First-principles data

| crystal | space group | system | functional | remark | result | expt. |
|---|---|---|---|---|---|---|
| In₆YZr₅ | Immm | (001) surface plane, 20.0 Å thick layer | r2SCAN+D3(BJ)-ATM | doubtful: it includes the strain energy of another functional's geometry | surface energy 1.56 J/m² | - |
| MgHgO2 | C2/c | (001) surface, 5.3 Å film | DFT-HSE06 | - | calculated smallest direct gap 4.133 eV | - |
| HgSnBi2 | Fm-3m | - | r2SCAN+SOC | - | density of states within about 0.4 eV of the Fermi level 0.627 states/eV per atom | - |
| Rb4SSe | R-3m | (11-20) surface, 8.3 Å film | DFT-HSE06 | - | calculated band gap 2.23 eV | - |
| Cl₄FH₃K₂V₂ | Fmmm | - | DFT-r2SCAN | - | calculated band gap 0.50 eV | - |
| Al₃Pd | Pnma | Ge replacing Al (GeAl) (9-fold site), 1 in every 24 substituted | WC | doubtful: it includes the strain energy of another functional's geometry | substitution energy 0.49 eV | - |
| CsCu2Cl2I | P21/m | (100) surface, 14.1 Å film | DFT-HSE06 | - | ionization energy 5.42 eV | - |
| Ba₂OS | P4̄m2 | - | DFT-PBEsol | - | density 4.125 g/cm³; mean distance to the nearest neighbour 2.685 Å; mean distance from O to its 4 nearest neighbours 2.594 Å; mean distance from S to its 4 nearest neighbours 2.958 Å | - |
| Ti2AgAl3 | Cmmm | (010) surface, 18.6 Å film | DFT (LDA) | doubtful: it includes the strain energy of another functional's geometry | surface energy 2.11 J/m² | - |
| Mo₃Ti | P2₁/m | (010) surface plane, 8.8 Å thick layer | vdW-DF2 | doubtful: it includes the strain energy of another functional's geometry | surface energy 2.13 J/m² | - |
| Al₂AsGa₄P₃Sb₂ | R3 | - | DFT-HSE06 | - | calculated band gap 1.12 eV | - |
| ReSeTe | P1̄ | - | MS-B86bl | - | electron effective mass 1.62 electron masses | - |
| AlPt₃ | P4/mbm | Be replacing Pt (BePt) (site 3 of 3), 1 in every 24 substituted | MS-B86bl | - | density of states within about 0.4 eV of the Fermi level 0.483 states/eV per atom | - |
| monoclinic GeO₂ | - | (001) surface plane, 4.4 Å thick layer | MS-B86bl | - | electron affinity 4.87 eV | - |
| BaIr₂O₆ | P3̄1m | neutral native O interstitial (Oᵢ), supercell size: 27 atoms, reference: pure elements | MACE-MPA-0 (machine-learned potential) | - | formation energy 0.28 eV | - |
| As₂GaK₂Li | Cmce | - | DFT-PBEsol | - | formation energy -0.59 eV per atom | - |
| CW₂ | Pbcn | Mo replacing W (MoW), 1 in every 16 substituted | HISS | - | density of states within about 0.4 eV of the Fermi level 0.380 states/eV per atom | - |
| CaAu7 | Fm-3m | neutral Ca vacancy, 32-atom cell | DFT-PBEsol | - | density of states within about 0.4 eV of the Fermi level 0.350 states/eV per atom | - |
| Pt₃Se₄ | R3̄m | neutral C at an interstitial site (Cᵢ), 28 atoms per supercell | r2SCAN+rVV10 | - | density of states within about 0.4 eV of the Fermi level 0.336 states/eV per atom | - |
| YCu6O8 | Fm-3m | neutral Y vacancy, 60-atom cell, from the pure elements | DFT (LDA) | doubtful: it includes the strain energy of another functional's geometry | formation energy 12.66 eV | - |
| Sr2Cu2ZnO2S2 | I4/mmm | (100) surface, 6.0 Å film | DFT-HSE06 | - | calculated band gap 1.61 eV | bulk Sr2Cu2ZnO2S2 (I4/mmm): band gap = 2.7 eV |
| AgCdLiS₄Si | I4̄ | - | DFT-HSE06 | - | volume 21.4 Å³ per atom | - |
| Hf₂MgPd₉ | P4/mmm | neutral Pd antisite on the Hf site (PdHf), 24 atoms per supercell | DFT-r2SCAN | - | density of states within about 0.4 eV of the Fermi level 0.701 states/eV per atom | - |
| Ge₄Ni₆Sc | P6̄m2 | Ga replacing Ge (GaGe) (9-fold site), 1 in every 12 substituted | SOGGA11 | doubtful: it includes the strain energy of another functional's geometry | substitution energy 0.29 eV | - |